DFT results

Ca4Bi6O13 [Amm2, No. 38], under 20 GPa pressure by TASK => calculated E_gap 2.64 eV [expt.: Ca4Bi6O13 (Amm2) at ambient pressure: band gap 2.82 eV (powder, diffuse reflectance)]